Computed values

Crystal & Symmetry & Case & Method & Result & measured \\
\hline
Sc₅BiSe₄ (scandium bismuth selenide) & Immm & ε_biax = -0.5% in the (001) plane & r²SCAN & unit-cell edge length a 3.924 Å; b lattice parameter 5.572 Å; c lattice constant 19.75 Å; density ρ 5.765 g cm⁻³; average nearest-neighbor distance 2.735 Å; minimum first-shell coordination distance d_min of Bi 2.786 Å & - \\
In5SnSb2AsTe & P1 & - & r²SCAN & unit-cell edge length a 6.503 Å; b lattice parameter 7.952 Å; c lattice constant 7.953 Å; density ρ 5.510 g cm⁻³; average nearest-neighbor distance 2.750 Å & - \\
Ge₅S₂Se₂Te & C2/m & - & r²SCAN & unit-cell edge length a 12.62 Å; b lattice parameter 5.653 Å; c lattice constant 8.916 Å; density ρ 5.203 g cm⁻³; average nearest-neighbor distance 2.550 Å; β angle of the conventional unit cell 134.3 degrees & - \\
NaBaAgHfS₄ & I4̄ & - & HSE & unit-cell edge length a 7.085 Å; c lattice constant 8.287 Å; density ρ 4.590 g cm⁻³; average nearest-neighbor distance 2.573 Å & - \\
CuAu5In2 & Pmm2 & +2% biaxial strain in the (010) plane & r²SCAN & unit-cell edge length a 4.720 Å; b lattice parameter 5.820 Å; c lattice constant 5.225 Å; density ρ 14.78 g cm⁻³; average nearest-neighbor distance 2.844 Å; minimum first-shell coordination distance d_min of In 2.865 Å & - \\
NiGe₄ (nickel germanide) & P3₁21 & ε_biax = +1% in the (0001) plane & r²SCAN & unit-cell edge length a 6.160 Å; c lattice constant 7.700 Å; density ρ 6.874 g cm⁻³; average nearest-neighbor distance 2.488 Å; minimum first-shell coordination distance d_min of Ge 2.464 Å; distance from Ge to its farthest first-shell neighbor 3.023 Å & - \\
C₅H₄N₂O₂ & P2₁/m & [010] axis strained uniaxially by -3% & HSE06+D3 & unit-cell edge length a 5.985 Å; b lattice parameter 6.024 Å; c lattice constant 7.432 Å; density ρ 1.659 g cm⁻³; average nearest-neighbor distance 1.153 Å; minimum first-shell coordination distance d_min of N 1.322 Å & C5H4N2O2 (P21/m): a = 6.008, b = 6.352, c = 7.483 Å (single crystal, 293 K, single-crystal X-ray diffraction, on the paper's own axes) \\
C₁₈H₈N₄O₂ & C2/m & [100] axis strained uniaxially by +2% & r2SCAN+D3(BJ) & unit-cell edge length a 10.55 Å; b lattice parameter 15.94 Å; c lattice constant 3.673 Å; density ρ 1.686 g cm⁻³; average nearest-neighbor distance 1.201 Å; minimum first-shell coordination distance d_min of N 1.310 Å & C18H8N4O2 (C2/m): a = 10.591, b = 16.035, c = 3.802 Å (296 K, X-ray diffraction, on the paper's own axes) \\
Ca₂Mg₃Cu₂ intermetallic & C2/m & - & r²SCAN & unit-cell edge length a 10.74 Å; b lattice parameter 4.251 Å; c lattice constant 7.709 Å; density ρ 2.914 g cm⁻³; average nearest-neighbor distance 2.826 Å; β angle of the conventional unit cell 114.9 degrees & - \\
kotulskite (PdTe) & - & - & r²SCAN & unit-cell edge length a 4.184 Å; c lattice constant 5.740 Å; density ρ 8.930 g cm⁻³; average nearest-neighbor distance 2.810 Å; minimum first-shell coordination distance d_min of Te 2.810 Å; distance from Te to its farthest first-shell neighbor 2.810 Å & a = 4.127 Å (NiAs type), density = 9.18 g/cm³ (kotulskite, nickeline type) \\
TiTeSe₂ & Pm & [100] axis strained uniaxially by +1.2% & r2SCAN+D3(BJ) & unit-cell edge length a 5.561 Å; b lattice parameter 3.565 Å; c lattice constant 9.520 Å; density ρ 5.937 g cm⁻³; average nearest-neighbor distance 2.573 Å; minimum first-shell coordination distance d_min of Ti 2.587 Å & - \\
antiperovskite Sr₃GeO & Pnma & at 6 GPa & r²SCAN & unit-cell edge length a 6.909 Å; b lattice parameter 9.796 Å; c lattice constant 6.939 Å; density ρ 4.971 g cm⁻³; average nearest-neighbor distance 2.601 Å; minimum first-shell coordination distance d_min of Ge 3.095 Å & Sr3GeO (Pnma): a = 7.15, b = 10.1, c = 7.13 Å (X-ray diffraction, on the paper's own axes) \\
Ta₂HfS₂Se₄ & P3m1 & at 1 GPa & r2SCAN+D3(BJ) & unit-cell edge length a 3.456 Å; c lattice constant 19.27 Å; density ρ 7.668 g cm⁻³; average nearest-neighbor distance 2.573 Å; minimum first-shell coordination distance d_min of Hf 2.533 Å; distance from Hf to its farthest first-shell neighbor 2.535 Å & - \\
Cu₂ZnGeS₄ & Ama2 & ε_biax = +1.5% in the (100) plane & r²SCAN & unit-cell edge length a 7.595 Å; b lattice parameter 7.588 Å; c lattice constant 10.62 Å; density ρ 4.268 g cm⁻³; average nearest-neighbor distance 2.266 Å; minimum first-shell coordination distance d_min of S 2.224 Å & unstrained Cu2ZnGeS4 (tetragonal): density = 4.3561 g/cm³ (calculated from X-ray cell) \\
MgSn₅O₆ (magnesium tin oxide) & P4mm & ε_biax = -2% in the (001) plane & r2SCAN+D3(BJ) & unit-cell edge length a 3.743 Å; c lattice constant 14.48 Å; density ρ 5.843 g cm⁻³; average nearest-neighbor distance 2.133 Å; minimum first-shell coordination distance d_min of Mg 1.941 Å; distance from Mg to its farthest first-shell neighbor 1.941 Å & - \\
Y4BiTe3 & Fmmm & - & r²SCAN & unit-cell edge length a 8.758 Å; b lattice parameter 8.791 Å; c lattice constant 12.41 Å; density ρ 6.584 g cm⁻³; average nearest-neighbor distance 3.102 Å & - \\
SrNiCuAu intermetallic & Pm & - & r²SCAN & unit-cell edge length a 5.743 Å; b lattice parameter 4.278 Å; c lattice constant 7.229 Å; density ρ 8.074 g cm⁻³; average nearest-neighbor distance 2.580 Å; β angle of the conventional unit cell 109.6 degrees & - \\
Ni₃Ge (nickel germanide) & P6₃/mmc & - & r²SCAN & unit-cell edge length a 5.024 Å; c lattice constant 4.038 Å; density ρ 9.360 g cm⁻³; average nearest-neighbor distance 2.484 Å & - \\
Ta₃WB₃ (tantalum tungsten boride) & R3m & [0001] axis strained uniaxially by +0.75% & r²SCAN & unit-cell edge length a 3.209 Å; c lattice constant 30.46 Å; density ρ 13.93 g cm⁻³; average nearest-neighbor distance 2.233 Å; minimum first-shell coordination distance d_min of Ta 2.230 Å; distance from Ta to its farthest first-shell neighbor 2.292 Å & - \\
La2Sb4O8BrCl & I4/mmm & - & r²SCAN & unit-cell edge length a 5.460 Å; c lattice constant 18.24 Å; density ρ 6.157 g cm⁻³; average nearest-neighbor distance 2.365 Å & - \\
Pb₂SnSeTe₂ & Immm & - & GGA-PBEsol & unit-cell edge length a 4.433 Å; b lattice parameter 6.314 Å; c lattice constant 13.33 Å; density ρ 7.720 g cm⁻³; average nearest-neighbor distance 3.093 Å & - \\
AlBN₂ & P4̄m2 & - & GGA-PBEsol & unit-cell edge length a 2.793 Å; c lattice constant 8.223 Å; density ρ 3.407 g cm⁻³; average nearest-neighbor distance 1.711 Å; minimum first-shell coordination distance d_min of N 1.637 Å; distance from N to its farthest first-shell neighbor 1.843 Å & - \\
PtAuAg2 & R-3m & - & r²SCAN & unit-cell edge length a 2.841 Å; c lattice constant 28.64 Å; density ρ 15.12 g cm⁻³; average nearest-neighbor distance 2.841 Å; minimum first-shell coordination distance d_min of Ag 2.841 Å; distance from Ag to its farthest first-shell neighbor 2.936 Å & - \\
Ti₂Te (titanium telluride) & Cmcm & - & GGA-PBEsol & unit-cell edge length a 3.533 Å; b lattice parameter 13.31 Å; c lattice constant 4.504 Å; density ρ 7.003 g cm⁻³; average nearest-neighbor distance 2.807 Å & - \\
Zr4Se3S & C2 & - & r²SCAN & unit-cell edge length a 5.031 Å; b lattice parameter 12.38 Å; c lattice constant 5.030 Å; density ρ 6.717 g cm⁻³; average nearest-neighbor distance 2.702 Å; β angle of the conventional unit cell 90.23 degrees & - \\
Bi₃RuFe₂O₉ (bismuth ruthenium iron oxide) & P3̄m1 & - & r²SCAN & unit-cell edge length a 5.579 Å; c lattice constant 6.935 Å; density ρ 8.738 g cm⁻³; average nearest-neighbor distance 2.056 Å & - \\
MnCu4Al5 & P4/mmm & - & GGA-PBEsol & unit-cell edge length a 2.966 Å; c lattice constant 14.48 Å; density ρ 5.787 g cm⁻³; average nearest-neighbor distance 2.529 Å; minimum first-shell coordination distance d_min of Cu 2.542 Å; distance from Cu to its farthest first-shell neighbor 2.966 Å & - \\
Ta₃Ag intermetallic & Cmmm & at 8 GPa & r²SCAN & unit-cell edge length a 3.371 Å; b lattice parameter 4.386 Å; c lattice constant 9.217 Å; density ρ 15.86 g cm⁻³; average nearest-neighbor distance 2.766 Å; average Ag-site bond length (14 nearest neighbors) 3.003 Å & - \\
Cd₂Zn₃S₂Te₃ & R3m & ε_biax = -1% in the (0001) plane & HSE & unit-cell edge length a 4.220 Å; c lattice constant 52.85 Å; density ρ 5.304 g cm⁻³; average nearest-neighbor distance 2.551 Å; minimum first-shell coordination distance d_min of Te 2.620 Å; distance from Te to its farthest first-shell neighbor 2.800 Å & - \\
TiNiZn₅ intermetallic & P4/mmm & ε_biax = +1.6% in the (001) plane & r²SCAN & unit-cell edge length a 4.147 Å; c lattice constant 5.960 Å; density ρ 7.023 g cm⁻³; average nearest-neighbor distance 2.505 Å; minimum first-shell coordination distance d_min of Zn 2.433 Å; distance from Zn to its farthest first-shell neighbor 2.932 Å & - \\
PtPd₃Ni₄ intermetallic & Cm & non-spin-polarized & GGA-PBEsol & unit-cell edge length a 11.05 Å; b lattice parameter 2.667 Å; c lattice constant 8.696 Å; density ρ 12.29 g cm⁻³; average nearest-neighbor distance 2.520 Å & - \\
Ba2Sr2Se3Te & I4/mmm & - & HSE & unit-cell edge length a 6.616 Å; c lattice constant 13.06 Å; density ρ 4.731 g cm⁻³; average nearest-neighbor distance 3.228 Å; minimum first-shell coordination distance d_min of Ba 3.265 Å; distance from Ba to its farthest first-shell neighbor 3.308 Å & - \\